First-principles data

Within hybrid DFT (HSE06), Li8S6Sb (#148) is found to have a calculated lowest direct bandgap of 0.72 eV and a calculated fundamental gap including spin–orbit effects of 0.55 eV.

Within hybrid DFT (HSE06), As4BrNaO6 (#62) is found to have a calculated lowest direct bandgap of 4.42 eV and a calculated fundamental gap including spin–orbit effects of 4.30 eV.

Br8Li5W (#65) was studied in r2SCAN+U, where its calculated lowest direct bandgap equals 4.17 eV and its calculated fundamental gap including spin–orbit effects equals 3.88 eV.

Within hybrid DFT (HSE06), IrSe2Te (#1) is found to have a calculated lowest direct bandgap of 1.32 eV, a calculated fundamental gap including spin–orbit effects of 0.35 eV and a calculated direct band gap with SOC of 1.24 eV.

rock-salt RbBr (Fm-3m) was studied in hybrid DFT (HSE06), where its calculated lowest direct bandgap equals 5.53 eV, its calculated fundamental gap including spin–orbit effects equals 5.36 eV and its calculated direct band gap with SOC equals 5.36 eV. Experimentally, it has a band gap of 7.2 eV and a band gap of 7.4 eV (rocksalt).

Br2Rh2SeTe (#8) was studied in hybrid DFT (HSE06), where its calculated lowest direct bandgap equals 1.57 eV, its calculated fundamental gap including spin–orbit effects equals 1.51 eV and its calculated direct band gap with SOC equals 1.52 eV.

Within hybrid DFT (HSE06), FeIn2Se4 (I-42m) is found to have a calculated lowest direct bandgap of 1.84 eV.

BrFGa (#2) was studied in hybrid DFT (HSE06), where its calculated lowest direct bandgap equals 4.51 eV and its calculated fundamental gap including spin–orbit effects equals 4.35 eV.